crystal  space group  case  functional  remark  result  measured
CaFe4Al8  I4/mmm  -  DFT (r2SCAN)  -  lattice constant a 8.757 Å; lattice constant c 5.028 Å  a = 8.777, c = 5.077 Å (single crystal, 295 K, single-crystal XRD)
Ba2LaRuO6  P-1  Sc substituting for Ba, 1 in 6  DFT (r2SCAN)  not the ground state  lattice constant a 5.930 Å; lattice constant b 6.044 Å; lattice constant c 6.047 Å; mean distance from the doped site to its 12 nearest neighbours 2.879 Å; change in volume per atom -3.390 %  -
Ta2Si  I4/mcm  Be-on-Si substitution, doped with 12.5% beryllium  DFT (r2SCAN)  -  lattice constant a 6.155 Å; lattice constant c 5.022 Å; mean distance from the doped site to its 10 nearest neighbours 2.562 Å; change in volume per atom -0.968 %  -
Nb3V8Ru  R3m  -  DFT (r2SCAN)  -  lattice constant a 5.003 Å; lattice constant c 24.34 Å  -
InGa3Te3Se  P3m1  Bi-on-Se substitution, 1 in every 4 substituted  r2SCAN+D3(BJ)  -  lattice constant a 4.098 Å; lattice constant c 16.90 Å; mean distance from the doped site to its 3 nearest neighbours 2.816 Å; change in volume per atom 1.139 %  -
Mn2PtNi9  Cmmm  -  DFT (PBEsol)  -  lattice constant a 5.009 Å; lattice constant b 15.05 Å; lattice constant c 3.536 Å  -
Mn3Pd4Zn  I4/mmm  -  DFT (r2SCAN)  -  lattice constant a 4.092 Å; lattice constant c 13.99 Å  -
MgRh2  Fd-3m  Pb-on-Mg substitution, doped with 12.5% lead  DFT (r2SCAN)  -  lattice constant a 7.269 Å; mean distance from the doped site to its 16 nearest neighbours 3.080 Å; change in volume per atom 1.287 %  -
chalcopyrite ZnSiAs2  I-42d  Hg substituting for Zn, 1 in 16  DFT (r2SCAN)  -  lattice constant a 5.623 Å; lattice constant c 10.94 Å; mean distance from the doped site to its 4 nearest neighbours 2.595 Å; change in volume per atom 0.726 %  -
CdHgSe2  I-42d  -  DFT (r2SCAN)  -  lattice constant a 6.154 Å; lattice constant c 12.33 Å  -
CsCl-type FeSi  -  Cu-on-Si substitution, 1 in every 16 substituted  DFT (r2SCAN)  -  lattice constant a 2.729 Å; mean distance from the doped site to its 8 nearest neighbours 2.421 Å; change in volume per atom 0.195 %  -
ScHfMn4  F-43m  Fe-on-Mn substitution, 1 in every 16 substituted  DFT (PBEsol)  -  lattice constant a 6.862 Å; mean distance from the doped site to its 6 nearest neighbours 2.439 Å; change in volume per atom 0.031 %  -
Ga4NP2As  Cm  -  DFT (r2SCAN)  -  lattice constant a 6.487 Å; lattice constant b 3.745 Å; lattice constant c 24.51 Å  -
Zr10CrSb4As  C2  -  DFT (r2SCAN)  -  lattice constant a 12.39 Å; lattice constant b 11.10 Å; lattice constant c 5.506 Å  -
Hf5IrNi2  Fmmm  -  DFT (r2SCAN)  -  lattice constant a 9.160 Å; lattice constant b 9.160 Å; lattice constant c 13.80 Å  -
MoTe2  P21/m  -  r2SCAN+D3(BJ)  -  lattice constant a 6.327 Å; lattice constant b 3.498 Å; lattice constant c 13.95 Å; density 7.561 g/cm³; mean distance to the nearest neighbour 2.732 Å; β of the conventional cell 92.65 °  a = 6.328, b = 3.475, c = 13.861 Å (1T' monoclinic, single crystal, synchrotron XRD, on the paper's own axes), density = 7.67 g/cm³ (β, monoclinic)
NbS  P3m1  Bi-on-Nb substitution, 1 in every 18 substituted  DFT (r2SCAN)  -  lattice constant a 3.329 Å; lattice constant c 3.356 Å; mean distance from the doped site to its 6 nearest neighbours 2.709 Å; change in volume per atom 3.072 %  -
Ca5Ge3O11  P-1  S substituting for O (site 4 of 11), 1 in 22  hybrid DFT (HSE06)  -  lattice constant a 7.020 Å; lattice constant b 6.945 Å; lattice constant c 11.42 Å; mean distance from the doped site to its nearest neighbour 2.134 Å; change in volume per atom 2.691 %  -
RhCoAl2  Fm-3m  -  DFT (r2SCAN)  -  lattice constant a 5.818 Å  -
Mg3RhZn8  R3m  -  DFT (r2SCAN)  -  lattice constant a 5.035 Å; lattice constant c 24.65 Å  -
Mg2Zn3O5  Cm  -  DFT (r2SCAN)  -  lattice constant a 5.561 Å; lattice constant b 16.16 Å; lattice constant c 3.237 Å  -
hexagonal WSi2  -  -  DFT (r2SCAN)  -  lattice constant a 4.581 Å; lattice constant c 6.612 Å; density 9.949 g/cm³; mean distance to the nearest neighbour 2.564 Å; mean distance from Si to its 10 nearest neighbours 2.614 Å  a = 4.61, c = 6.415 Å (hexagonal C40), density = 10.12 g/cm³ (CrSi2 type (C40), X-ray density)
SrCu2AsSb  P4/nmm  Bi-on-Sb substitution, 1 in every 8 substituted  DFT (r2SCAN)  -  lattice constant a 4.471 Å; lattice constant c 10.34 Å; mean distance from the doped site to its 5 nearest neighbours 2.742 Å; change in volume per atom 0.613 %  -
Rh4NiSi2  R-3m  -  DFT (PBEsol)  -  lattice constant a 4.023 Å; lattice constant c 19.67 Å  -
Cu6MnWSe8  P-4m2  P-on-Se substitution (next to 3 Cu and 1 Mn), 1 in every 16 substituted  DFT (r2SCAN)  -  lattice constant a 7.886 Å; lattice constant c 5.592 Å; mean distance from the doped site to its 4 nearest neighbours 2.251 Å; change in volume per atom -0.346 %  -
Cd2HgTe3  Cc  Al-on-Hg substitution, 1 in every 6 substituted  DFT (r2SCAN)  -  lattice constant a 8.016 Å; lattice constant b 13.87 Å; lattice constant c 8.068 Å; mean distance from the doped site to its 4 nearest neighbours 2.669 Å; change in volume per atom -0.165 %  -
Mg3SeTe2  Cc  Ag-on-Mg substitution (site 1 of 3), 1 in every 18 substituted  hybrid DFT (HSE06)  -  lattice constant a 7.658 Å; lattice constant b 13.36 Å; lattice constant c 7.718 Å; mean distance from the doped site to its 4 nearest neighbours 2.739 Å; change in volume per atom 0.060 %  -
Mn2Co4AlGe  R-3m  -  DFT (r2SCAN)  -  lattice constant a 4.011 Å; lattice constant c 19.65 Å  -
L12 ZrAl3  Pm-3m  -  DFT (r2SCAN)  -  lattice constant a 4.083 Å; density 4.200 g/cm³; mean distance to the nearest neighbour 2.887 Å; mean distance from Zr to its 12 nearest neighbours 2.887 Å  a = 4.05 Å (L1_2, precipitate in Al-Li alloys); ZrAl3 (tetragonal, I4/mmm): density = 4.1 g/cm³
D0c Pt3Al  -  W-on-Al substitution, 1 in every 8 substituted  DFT (r2SCAN)  -  lattice constant a 5.508 Å; lattice constant c 7.812 Å; mean distance from the doped site to its 12 nearest neighbours 2.738 Å; change in volume per atom 0.391 %  -
BaTa2O6  P4/mmm  -  DFT (r2SCAN)  -  lattice constant a 3.966 Å; lattice constant c 8.086 Å  -
Cd3SSe2  P31m  N substituting for Se (site 2 of 2), 25% N  DFT (r2SCAN)  -  lattice constant a 7.121 Å; lattice constant c 6.884 Å; mean distance from the doped site to its 4 nearest neighbours 2.177 Å; change in volume per atom -9.349 %  -